Calculated properties

| crystal | space group | case | measured | method | remark | result |
|---|---|---|---|---|---|---|
| ZrTaNiSi3 | Amm2, #38 | - | - | LDA | - | V/N 15.0 Å³/atom |
| Na2Li2SrP2 | R-3m, #166 | - | - | LDA | - | V/N 19.6 Å³/atom |
| ZrMoSi | P-62m, #189 | - | - | PBEsol | - | V/N 16.4 Å³/atom |
| ScAsSe3 | P21/m | - | - | r2SCAN | without LO-TO splitting | ω_max(Γ) 283 1/cm |
| YSbV2O8 | I-4m2, #119 | - | - | LDA | - | electron effective mass m* 1.30 m0 |
| Na2ScMnSe4 | P2/m | - | - | HSE06 | - | net spin moment 0.50 Bohr magnetons per atom |
| SrNiRuGe2 | I-4m2, #119 | (001) in-plane biaxial strain of +1.5% | - | HSE06 | without LO-TO splitting | ω_max(Γ) 273 1/cm |
| AlB6N4P3 | R3m, #160 | (0001) in-plane biaxial strain of -1.5% | - | SCAN+rVV10 | - | D(E) averaged from about 0.4 eV below to about 0.4 eV above EF 0.039 states/eV per atom |
| Cd4SeTe3 | Cmmm | - | - | r2SCAN+SOC | doubtful: it includes the strain energy of another functional's geometry | formation energy per atom -0.44 eV per atom |
| BaMg4Sn2Si | P4/mmm, #123 | - | - | HSE06 | - | formation energy per atom -0.38 eV per atom |
| WSe2O | P4/mmm, #123 | - | - | PBEsol | - | D(E) averaged from about 0.4 eV below to about 0.4 eV above EF 0.347 states/eV per atom; Γ-point frequency of the computational cell's topmost phonon branch 821.5 1/cm |
| K6Cd3O | C2/m | - | - | LDA | - | formation energy per atom -0.36 eV per atom |
| CaNiCuSi | P63mc, #186 | - | - | PBEsol | - | formation energy per atom -0.46 eV per atom |
| CuHg2AlSeS3 | Cm, #8 | - | - | PET-OMAD-S (machine-learned potential) | - | V/N 22.2 Å³/atom |
| MoNi2 | P6/mmm, #191 | - | - | PBEsol | - | D(E) averaged from about 0.2 eV below to about 0.2 eV above EF 0.861 states/eV per atom; average Fermi velocity 4.054 10⁵ m/s; Hill-averaged shear modulus GH 108.7 GPa; Young's modulus (Voigt–Reuss–Hill average) 286.6 GPa; C11 445.5 GPa; C12 209.8 GPa |
| SnGe5C2 | Cmm2 | at 8 GPa | - | PBEsol | - | longest center-to-vertex distance in the Ge coordination polyhedron 2.564 Å; change in cell volume -8.454 % |
| Na2Ag2TiSe4 | C222, #21 | - | - | PBEsol | - | formation energy per atom -0.76 eV per atom |
| LaTi2TaO8 | I-4m2 | - | - | PBEsol | - | optical anisotropy Δn (ne − no) 0.209 |
| Pb3SnTe4 | R-3m, #166 | - | Sn0.25Pb0.75Te (alloy, Fm-3m): highest zone-centre phonon 35.7 cm⁻¹ (film, 300 K, infrared reflectivity) | PET-OMAD-S (machine-learned potential) | without LO-TO splitting | ω_max(Γ) 128 1/cm |
| BaSrAuP | F-43m | - | - | HSE06 | without LO-TO splitting | ω_max(Γ) 141 1/cm |
| InGa3As2P2 | Amm2, #38 | - | - | r2SCAN | - | V/N 22.8 Å³/atom |
| Zn9Al2Ga | P-1, #2 | - | - | PBEsol | - | D(E) averaged from about 0.4 eV below to about 0.4 eV above EF 0.279 states/eV per atom; Γ-point frequency of the computational cell's topmost phonon branch 285.1 1/cm; ΔE_mix vs. C2/m Zn3Al and C2/m Zn3Ga -0.527 meV per atom |
| CdZn3S3Te | P3m1 | - | - | BEEF-vdW | doubtful: the gap is so narrow that the bands may be inverted | hole conductivity effective mass (directional harmonic mean) 0.231 m0 |
| La2Zr2O5Te2 | I4/mmm, #139 | at 12 gigapascals | - | PBEsol | - | V/N 18.0 Å³/atom |